DFT results

1. InGa2 (space group I4/mmm), +2% biaxial strain in the (001) plane: HSE12s (remark: doubtful: the k-mesh, or the interpolation on it, may be too coarse) atomic volume 22.0 Å³ per atom
2. WCo5 (space group P-62m): EAM (force field) atomic volume 11.9 Å³ per atom
3. Zr2HfPdSi4 (space group Pm): r²SCAN atomic volume 17.2 Å³ per atom
4. BaCu3InS4 (space group Ama2): r²SCAN atomic volume 21.1 Å³ per atom
5. Cu3IrIn8 (space group Pm-3m): optB86b-vdW atomic volume 21.3 Å³ per atom
6. Y2TaAs3O (space group Immm): r²SCAN atomic volume 21.2 Å³ per atom
7. CoPdNi3 (space group Imm2), +1.2% uniaxial strain along [001]: EAM (force field) atomic volume 11.9 Å³ per atom
8. TiPt2S5Se (space group P3m1), -1% (0001) biaxial strain: rev-vdW-DF2 atomic volume 19.1 Å³ per atom
9. Ga5In3N7As (space group P3m1): r2SCAN+rVV10 atomic volume 14.1 Å³ per atom
10. Sn7C (space group Pmm2): GGA-PBEsol atomic volume 29.1 Å³ per atom
11. CaMn2Sb2 (space group P-3m1): r²SCAN (remark: not the ground state; doubtful: it relaxed to a cell whose proportions differ from the given one's by over 8%) atomic volume 27.2 Å³ per atom
12. WNi2Si3 (space group Pmc2_1), +0.75% (100) biaxial strain: PET-OMAD-S (machine-learned potential) atomic volume 12.8 Å³ per atom
13. YZnPTe (space group R-3m): r2SCAN+D3(BJ) atomic volume 25.0 Å³ per atom
14. tetragonal bismuth oxyiodide (space group P4/nmm): LDA+U atomic volume 23.4 Å³ per atom [lab value: volume 24.16 Å³/atom (diffraction)]
15. CuAuNiSn2 (space group P3m1): GGA-PBEsol atomic volume 17.4 Å³ per atom
16. Na2LiAg3C6 (space group R32): GGA-PBEsol atomic volume 19.7 Å³ per atom
17. Cu2SnTe3 (space group Cm), ordered, space group Imm2: GGA-PBEsol atomic volume 28.0 Å³ per atom
18. Ag2B2S2TeSe (space group C2): MACE-MPA-0 (machine-learned potential) (remark: doubtful: it relaxed to a cell whose proportions differ from the given one's by over 8%) atomic volume 19.0 Å³ per atom
19. delta-AuSn (space group P6_3/mmc), [0001] axis strained uniaxially by -1.5%: GGA-PBEsol atomic volume 22.4 Å³ per atom [lab value: unstrained AuSn (P63/mmc): volume 22.35 Å³/atom (diffraction)]
20. Cr2CN (space group P-6m2): GGA-PBEsol atomic volume 8.0 Å³ per atom
21. MnH2 (space group I4/mmm), at 15 GPa: MS-B86bl (remark: not the ground state) atomic volume 5.5 Å³ per atom
22. LiMoPO (space group Pmma), -1.2% (100) biaxial strain: PET-MAD-S 1.6 (machine-learned potential) atomic volume 13.9 Å³ per atom
23. Mg2CuAlSe4 (space group I-42m): HSE atomic volume 24.0 Å³ per atom
24. Sr2UNiO6 (space group Fm-3m): r²SCAN atomic volume 13.6 Å³ per atom
25. Mg5CoNi2O8 (space group P4/mmm): r2SCAN+rVV10 (remark: not the ground state) atomic volume 9.2 Å³ per atom
26. HfTi2Ga4 (space group Immm), at p = 8 GPa: GGA-PBEsol atomic volume 15.2 Å³ per atom
27. SbB4N5 (space group I-4): GFN1-xTB (tight binding) atomic volume 7.4 Å³ per atom
28. barium fluoride (space group P6_3/mmc), at p = 12 GPa: r²SCAN atomic volume 14.6 Å³ per atom [lab value: BaF2 (Fm-3m) at ambient pressure: volume 19.86 Å³/atom (diffraction)]
29. Zn3PdGa2Al3 (space group P-62m): optB88-vdW atomic volume 16.9 Å³ per atom
30. C6Cl2N2S4 (space group P2_1/c): PET-MAD-S 1.6+D3(BJ) (machine-learned potential) atomic volume 16.5 Å³ per atom [lab value: volume 16.90 Å³/atom (293 K, diffraction)]
31. K2CdSiTe4 (space group I-42m), I-42m ordering, 33% unlike pairs: HSE atomic volume 33.6 Å³ per atom
32. Ag5Cu2 (space group I4/mmm): HSE atomic volume 16.1 Å³ per atom